First-principles data

- BAl<sub>5</sub>P<sub>6</sub> (space group Cm, monoclinic): PBE mean atomic volume 19.2 Å3/atom
- Y<sub>6</sub>ScAlN<sub>8</sub> (space group C2/m, monoclinic): PBEsol shortest bond length from Al to its first coordination sphere 2.228 angstrom, distance from Al to its farthest first-shell neighbor 2.303 angstrom
- RbKH<sub>4</sub>N<sub>2</sub> (space group Pm, monoclinic), +1.5% strain applied along the [100] axis: LDA unit-cell edge length a 4.622 angstrom, lattice parameter b 3.669 angstrom, c-axis lattice parameter 6.079 angstrom, mass density 2.551 g/cm³, avg. NN distance r<sub>NN</sub> 1.469 angstrom, shortest bond length from K to its first coordination sphere 2.776 angstrom
- In<sub>8</sub>WSSe<sub>6</sub> (space group P3m1, trigonal), under 0.5 GPa: r2SCAN+rVV10 unit-cell edge length a 3.955 angstrom, c-axis lattice parameter 32.55 angstrom, mass density 6.057 g/cm³, avg. NN distance r<sub>NN</sub> 2.616 angstrom, shortest bond length from Se to its first coordination sphere 2.460 angstrom, distance from Se to its farthest first-shell neighbor 2.633 angstrom
- low-temperature Na<sub>2</sub>Ti<sub>3</sub>Cl<sub>8</sub>: revTPSS calculated electronic band gap 0.48 eV
- TiTaCr<sub>2</sub>C<sub>2</sub> (space group P4mm, tetragonal): PBEsol average DOS within approximately ±0.2 eV of the Fermi level 0.419 states/eV per atom
- rock-salt thallium(I) iodide: PBE mean atomic volume 45.2 Å3/atom; vs experiment: TlI (Pm-3m): volume = 36.99 Å³/atom (diffraction)
- calcium metaniobate (space group P4<sub>2</sub>/mnm, tetragonal), -3.6% (001) biaxial strain: PW91 calculated lowest direct bandgap 2.358 eV